orthorhombic aluminium arsenate (AlAsO4) [P21212, no. 18] / r²SCAN / volume: 8.8 Å³/atom; vs experimental value: AlAsO4 (P3121): volume = 13.68 Å³/atom (diffraction)
hexagonal Au2LaSb [P63/mmc, no. 194] / r²SCAN / volume: 24.3 Å³/atom
monoclinic Cs2HoNaS3 [C2/m, no. 12] / r²SCAN / volume: 35.3 Å³/atom
orthorhombic Ag2Cu3Gd12Ru2 [Imm2, no. 44] / r²SCAN / volume: 25.8 Å³/atom
cubic rubidium hexafluorobismuthate (RbBiF6) [Fm-3m, no. 225] / PBE0 / volume: 27.9 Å³/atom; vs experimental value: RbBiF6 (R-3): volume = 16.93 Å³/atom (diffraction)
tetragonal B3CCa5N5 [I4mm, no. 107] / r2SCAN+rVV10 / volume: 14.2 Å³/atom
cubic potassium hexafluorostannate(IV) (K2SnF6) [Fm-3m, no. 225] / GGA-PBE / volume: 18.4 Å³/atom
monoclinic CuMnO6Te [C2, no. 5] / r²SCAN / volume: 10.7 Å³/atom